Simulation summary

Zn₂NiHf [Cmcm] by DFT (r2SCAN) -> hyperbolic bandwidth 0.00 eV, mean imaginary part of the interband dielectric function from 800 to 2500 nm 37
BiAgCs₂Br₆ double perovskite by r²SCAN+rVV10 -> stiffness coefficient c11 49.2 GPa, stiffness coefficient c12 17.2 GPa, stiffness coefficient c44 8.5 GPa; vs lab value: C11 = 40.2 GPa (single crystal, 293 K, Brillouin light scattering), C12 = 19.4 GPa (single crystal, 293 K, Brillouin light scattering), C44 = 10.1 GPa (single crystal, 293 K, Brillouin light scattering)
ScMg₂CBi [P4/mmm] by DFT (r2SCAN) -> intensity reflection coefficient at 450 nm 51 %, intensity reflection coefficient at 550 nm 52 %, intensity reflection coefficient at 633 nm 49 %, intensity reflection coefficient at 650 nm 49 %
PdLaAs₂ [Cmcm] by DFT (r2SCAN) -> real part of the dielectric constant at a wavelength of 633 nm 3.5, imaginary permittivity ε″ at 633 nm 16
ZrCo4Si2 [P42/mnm] by DFT (r2SCAN) -> Zr atomic magnetic moment μ(Zr) 0.05 μB, Co atomic magnetic moment μ(Co) 1.55 μB
Ir₃Fe₂Cr [Cmmm] by DFT (r2SCAN) -> Cr 3d contribution to N(EF) in states per eV per Cr atom 0.35, Fe 3d contribution to N(EF) in states per eV per Fe atom 0.48, Ir 5d contribution to N(EF) in states per eV per Ir atom 0.59
PoI [C2/m] by r²SCAN+rVV10 -> average QTAIM charge of Po 0.34 e, average QTAIM charge of I -0.34 e
MnTaTi [Imma] by DFT (r2SCAN) -> worst-axis ρ0λ 23.6 ×10⁻¹⁶ Ω m², spin polarization of the current 26 %